Simulation summary

zirconium chloride (ZrCl4) (space group I-42m, No. 121), P = 2 GPa by DFT (LDA) -> mean atomic volume 25 Å³ per atom [expt.: ZrCl4 (P2/c) at ambient pressure: volume 27.82 Å³/atom (diffraction)]
LiCsO (space group P4/nmm, No. 129) by PET-OMat-S (machine-learned potential) -> mean atomic volume 19 Å³ per atom
Cu2CdSnSeTe3 (space group Cm), -1.5% uniaxial strain along [010] by DFT-HSE06 -> mean atomic volume 29 Å³ per atom
VPd (space group Pm-3m, No. 221) by DFT-PBEsol -> mean atomic volume 14 Å³ per atom